Computed values

Task: estimate the PET-MAD-S 1.6 (machine-learned potential) result for monoclinic AsGaInSb (space group Pm) ((010) in-plane biaxial strain of -3%).
Answer: volume 27.5 Å³ per atom

Measurements on CuGaS2 (I-42d) find a volume of 18.72 Å³/atom (diffraction).
Task: estimate the PET-OMat-S (machine-learned potential) result for CuGaS2 (space group P3m1).
Answer: volume 19.4 Å³ per atom

Q: What does vdW-DF-cx give for TaTiSe4 (space group P-6m2)?
A: The calculated band gap is 0.00 eV.

Task: estimate the DFT (PBEsol) result for hexagonal Na3P (space group P63/mmc).
Answer: shear modulus (Hill average) 15.34 GPa, Young's modulus (Hill average) 38.44 GPa, elastic constant C11 51.32 GPa, elastic constant C12 20.95 GPa and elastic constant C13 6.83 GPa